DFT results

hexagonal Cu-Cd-Sn compound Cu2CdSn (P-6m2, hexagonal)
functional: DFT-PBE
cell parameter a: 4.202 Å
length of lattice vector c: 5.003 Å
ρ_calc: 7.775 g cm⁻³
mean NN distance: 2.612 Å
shortest interatomic distance: 2.495 Å

FeCoPtNi (P2/m)
functional: DFT-PBEsol
cell parameter a: 4.349 Å
length of lattice vector b: 2.627 Å
length of lattice vector c: 4.406 Å
∠(a, c) of the conventional cell: 107.9 °

trigonal Be2 Cd2 S3 Te1 (P3m1, trigonal)
functional: DFT-PBE
cell parameter a: 3.903 Å
length of lattice vector c: 13.34 Å

monoclinic Bi2 Ga1 Sb1 Te6 (Cm, monoclinic)
functional: rev-vdW-DF2
cell parameter a: 20.49 Å
length of lattice vector b: 4.287 Å
length of lattice vector c: 7.489 Å
ρ_calc: 7.014 g cm⁻³
mean NN distance: 2.961 Å
∠(a, c) of the conventional cell: 98.37 °

rhombohedral cadmium cobalt oxide (CdCoO2) (R-3m, rhombohedral)
functional: DFT-PBEsol
cell parameter a: 3.052 Å
length of lattice vector c: 16.25 Å

rhombohedral Li2 N1 O6 P1 (R32, rhombohedral), Pt-for-Li substitution (Pt(Li)), x_Pt = 25%
functional: DFT-PBE
cell parameter a: 4.964 Å
length of lattice vector c: 16.19 Å
ΔV/V (per-atom volumes): 4.505 %

tetragonal niobium zirconium oxide (NbZrO4) (P-4m2, tetragonal)
functional: DFT-PBE
cell parameter a: 3.593 Å
length of lattice vector c: 5.174 Å

orthorhombic lithium strontium antimonide (LiSrSb) (Pnma, orthorhombic), Te-for-Sb substitution (Te(Sb)), sublattice concentration 1/8
functional: DFT-r2SCAN
cell parameter a: 8.023 Å
length of lattice vector b: 4.844 Å
length of lattice vector c: 8.505 Å
average distance from the dopant site to its 10 nearest neighbors: 3.334 Å
ΔV/V (per-atom volumes): -0.255 %

hexagonal C1 S1 W1 Zr1 (P-6m2, hexagonal), Te-for-S substitution (Te(S)) (next to 6 Zr), sublattice concentration 1/8
functional: DFT-PBEsol
cell parameter a: 3.317 Å
length of lattice vector c: 11.80 Å
average distance from the dopant site to its 6 nearest neighbors: 2.788 Å
ΔV/V (per-atom volumes): 2.124 %

trigonal Au-Ni-Pd-Sn compound AuNiPdSn (P3m1, trigonal)
functional: DFT-PBEsol
cell parameter a: 3.989 Å
length of lattice vector c: 5.133 Å
ρ_calc: 11.29 g cm⁻³
mean NN distance: 2.507 Å
shortest interatomic distance: 2.492 Å

ZnSiO3 (P-1)
functional: DFT-PBEsol
cell parameter a: 2.877 Å
length of lattice vector b: 5.426 Å
length of lattice vector c: 7.846 Å

monoclinic Ge1 N4 Si2 (P2_1/m, monoclinic)
functional: DFT-PBE
cell parameter a: 7.788 Å
length of lattice vector b: 2.983 Å
length of lattice vector c: 7.819 Å

hexagonal potassium molybdenum telluride (KMo3Te3) (P6_3/m, hexagonal), W-for-Mo substitution (W(Mo)), x_W = 8.33%
functional: DFT-PBEsol
cell parameter a: 9.576 Å
length of lattice vector c: 4.567 Å
average distance from the dopant site to its 10 nearest neighbors: 2.757 Å
ΔV/V (per-atom volumes): 0.217 %

monoclinic Ge3 N8 Si2 Sn1 (Pm, monoclinic), Al-for-Ge substitution (Al(Ge)) (site 1 of 3), sublattice concentration 1/6
functional: DFT-PBE
cell parameter a: 8.084 Å
length of lattice vector b: 3.103 Å
length of lattice vector c: 8.167 Å
average distance from the dopant site to its 4 nearest neighbors: 1.872 Å
ΔV/V (per-atom volumes): 0.344 %

beta-GeTe
functional: DFT-PBEsol
cell parameter a: 5.893 Å
ρ_calc: 6.499 g cm⁻³
experimental value: a = 6.01 Å (β, rock-salt, high-temperature phase, stable above 630-700 K), density 6.19 g/cm³ (β, cubic)

orthorhombic Mn-Fe-Ni compound MnFeNi2 (Pmmm, orthorhombic), Cu-for-Mn substitution (Cu(Mn)), sublattice concentration 1/8
functional: DFT-PBEsol
cell parameter a: 2.482 Å
length of lattice vector b: 3.520 Å
length of lattice vector c: 4.957 Å
average distance from the dopant site to its 12 nearest neighbors: 2.497 Å
ΔV/V (per-atom volumes): -0.004 %

monoclinic scandium indium aluminum nitride (ScInAl4N6) (Cm, monoclinic), Cd-for-Al substitution (Cd(Al)) (site 2 of 2), x_Cd = 25%
functional: DFT-PBE
cell parameter a: 5.823 Å
length of lattice vector b: 10.09 Å
length of lattice vector c: 5.307 Å
average distance from the dopant site to its 4 nearest neighbors: 2.271 Å
ΔV/V (per-atom volumes): 8.500 %

orthorhombic As1 P1 Sn1 Zn1 (Pmm2, orthorhombic), Al-for-Zn substitution (Al(Zn)), sublattice concentration 1/8
functional: DFT-PBE
cell parameter a: 4.180 Å
length of lattice vector b: 4.123 Å
length of lattice vector c: 5.791 Å
average distance from the dopant site to its 4 nearest neighbors: 2.453 Å
ΔV/V (per-atom volumes): 0.936 %

tetragonal C1 Fe1 O2 Sr1 (P4/mmm, tetragonal)
functional: DFT-PBE
cell parameter a: 4.053 Å
length of lattice vector c: 3.642 Å

tetragonal magnesium scandium indium carbide (MgScInC2) (P-4m2, tetragonal)
functional: DFT-PBEsol
cell parameter a: 3.853 Å
length of lattice vector c: 5.348 Å
ρ_calc: 4.352 g cm⁻³
mean NN distance: 2.284 Å
average bond length from In to its 6 closest atoms: 2.532 Å

trigonal ordered W0.5Mo0.5N (P3m1, trigonal)
functional: DFT-PBEsol
cell parameter a: 2.905 Å
length of lattice vector c: 6.322 Å

bcc Li
functional: DFT-PBE
cell parameter a: 3.438 Å
ρ_calc: 0.567 g cm⁻³
mean NN distance: 2.977 Å
shortest interatomic distance: 2.977 Å
experimental value: a = 3.5 Å (bcc, 298 K), density 0.534 g/cm³ (specific gravity)

trigonal zirconium tantalum telluride (ZrTaTe4) (P-3m1, trigonal), Br-for-Te substitution (Br(Te)) (next to 3 Zr), x_Br = 6.25%
functional: rev-vdW-DF2
cell parameter a: 3.783 Å
length of lattice vector c: 13.54 Å
average distance from the dopant site to its 3 nearest neighbors: 2.785 Å
ΔV/V (per-atom volumes): -0.341 %

tetragonal WO3 (P4/ncc)
functional: DFT-r2SCAN
cell parameter a: 5.220 Å
length of lattice vector c: 7.946 Å
experimental value: a = 5.288, c = 7.863 Å (diffraction)